Sn4S7Se (R3m) by PET-OMAD-S+D3(BJ) (machine-learned potential) -> bulk modulus K 43 GPa
WPtSe2Te2 (P3m1) by PBE+D3(BJ) -> average DOS within approximately ±0.2 eV of the Fermi level 0.464 states/eV per atom
In2Ga3AlSb6 (P3m1) by DFT (PBE) -> formation energy per atom -0.14 eV/atom
Pb3Sn3STe5 (Pmmm) by SCAN (remark: doubtful: it includes the strain energy of another functional's geometry) -> formation energy per atom -0.31 eV/atom
cubic perovskite BaSnO3 by rigid-ion Morse (force field) -> Hill-averaged shear modulus GH 92.22 GPa, isotropic Young's modulus in the Voigt–Reuss–Hill (VRH) scheme 230.7 GPa, C11 267.2 GPa, C12 97.51 GPa, C44 97.49 GPa [experiment: shear modulus = 99.9 GPa (polycrystal, 95% dense, ultrasonic pulse-echo), Young's modulus = 244 GPa (cubic, ceramic)]
NiSe (P4/nmm) by SevenNet-l3i5 (machine-learned potential) (remark: doubtful: it includes the strain energy of another functional's geometry) -> relative energy E_rel (reference: R3m structure) 69.35 meV per atom
YPt2InAs (P4/nmm) by DFT (PBEsol) -> mass density 10.96 g/cm³, avg. NN distance rNN 2.693 Å, unit cell dimension a 4.597 Å, c-axis length 9.586 Å, average distance from the As site to its 4 nearest neighbors 2.482 Å
PtZrTiS6, two-dimensional crystal, +1.5% biaxial strain in its plane by DFT (PBE) -> EA 5.28 eV
ScB2N3 (Cmcm), at 4 GPa by rev-vdW-DF2 -> atomic volume 9.1 A^3/atom
MgZn2O3 (R3) by GW (G0W0@PBEsol) -> calculated Eg 2.93 eV [experiment: MgZn2O3 (alloy, P63mc): band gap = 3.99 eV (film, optical transmission)]
LaGdO2Se (P3m1) by HSE06 hybrid DFT -> calculated Eg 3.35 eV
AlB7N8 (Pmm2), at 2 GPa by DFT-LDA -> electron effective mass m* 0.52 mₑ
SnSiGe2 (R3m), +2% biaxial strain in the (0001) plane by DFT (PBE) -> ε⊥ (normal to the (0001) plane) -0.756 %
Na2ZrWS4 (P-6m2), +1.5% biaxial strain in the (11-20) plane, other dimensions held by PET-OMAD-S (machine-learned potential) -> E(ε) − E(0) 3.680 meV per atom, average in-plane stress (tensile positive) 2.102 GPa
rutile-type FeF2 by mBJ -> electron effective mass m* 3.07 mₑ
simple cubic Bi, started as Pm-3m by DFT (PBE) (remark: doubtful) -> average DOS within approximately ±0.4 eV of the Fermi level 0.578 states/eV per atom
silver subfluoride (Ag2F) (P-3m1) by PET-OMat-S (machine-learned potential) (remark: without LO-TO splitting) -> ω_max(Γ) 230 cm⁻¹
ZrCrN2 (P4/mmm) by r2SCAN meta-GGA -> average DOS within approximately ±0.2 eV of the Fermi level 0.318 states/eV per atom, Fermi-surface average of vF 6.100 10⁵ m/s, spin polarization around the Fermi energy 35.82 %, largest local spin magnetic moment μ_spin 3.033 μ_B
KLaO2 (R-3m), +2.4% biaxial strain in the (10-10) plane by DFT-LDA (remark: without LO-TO splitting) -> ω_max(Γ) 413 cm⁻¹
TiHfCN (P4/mmm), -2.4% biaxial strain in the (100) plane by DFT (PBEsol) -> average DOS within approximately ±0.2 eV of the Fermi level 0.289 states/eV per atom, Fermi-surface average of vF 6.751 10⁵ m/s, E(ε) − E(0) 25.31 meV per atom, average in-plane stress (tensile positive) -16.11 GPa
LuGaN2 (R-3m) by DFT (PBEsol) (remark: doubtful) -> calculated minimum direct band gap 2.175 eV
rhombohedral SbI3 (R-3) by GLLB-SC (remark: doubtful) -> electron effective mass m* 0.58 mₑ
hcp Ti, +2.4% biaxial strain in the (0001) plane, other dimensions held by WC -> average DOS within approximately ±0.2 eV of the Fermi level 1.107 states/eV per atom, Fermi-surface average of vF 2.677 10⁵ m/s
ZnCdSc4O8 (F-43m) by r2SCAN meta-GGA -> electron effective mass m* 0.41 mₑ